Fe₄Ni intermetallic [Fmmm], -1.5% biaxial strain in the (001) plane; EAM (force field); energy relative to the unstrained structure: 6.031 meV atom⁻¹; average in-plane stress (tensile positive): -5.656 GPa
WMoO6 [P4/n], -1.5% uniaxial strain along [100]; PBE (remark: doubtful: the result may have an error that comes from the set-up or the analysis); average electron effective mass: 0.26 m0
RuCo₂NiSi₈ (ruthenium cobalt nickel silicide) [R3m], +2.25% biaxial strain in the (0001) plane; PBE; cell volume per atom: 13.8 A^3/atom
BaTiF₆ (barium titanium fluoride) [R3̄]; PBE; D_calc: 2.887 g/cm^3; average nearest-neighbor distance ⟨dNN⟩: 1.983 angstrom; cell parameter a: 6.168 angstrom; ⟨d⟩ from the Ti site to its 6 NNs: 1.892 angstrom
γ-InSe [R3m]; LDA (VWN) (remark: doubtful: the gap is so narrow that the bands may be crossed or inverted); calculated band gap: 0.10 eV; vs observed: band gap = 1.26 eV (300 K, Photoluminescence)
As1 F1 Hg2 [R3m]; PBE+D3(BJ); cell volume per atom: 25.2 A^3/atom
beta-PdH, +0.8% biaxial strain in the (001) plane; PBEsol; cell volume per atom: 8.5 A^3/atom; vs observed: unstrained PdH (Fm-3m): volume = 8.12 Å³/atom (diffraction)
La₂YScO₆ (lanthanum yttrium scandium oxide) [P3m1]; SevenNet-l3i5 (machine-learned potential); cell volume per atom: 14.8 A^3/atom
CuAlTi₂O₆ (copper aluminum titanium oxide) [R3]; PBEsol (remark: doubtful); average electronic part of the relative permittivity: 9.275; long-wavelength refractive index n∞ averaged over polarisation directions: 3.046
ordered Hf₀.₅Ti₀.₅Si [Pmc2₁], +1.5% biaxial strain in the (001) plane; vdW-DF; calculated band gap: 0.00 eV
21R-SiC, +0.5% biaxial strain in the (11-20) plane; PBE+D3; cell volume per atom: 10.6 A^3/atom; vs observed: unstrained SiC (P3m1): volume = 10.34 Å³/atom (diffraction)
Nb₃CrN₄ (niobium chromium nitride) [Imm2]; r²SCAN; cell volume per atom: 10.2 A^3/atom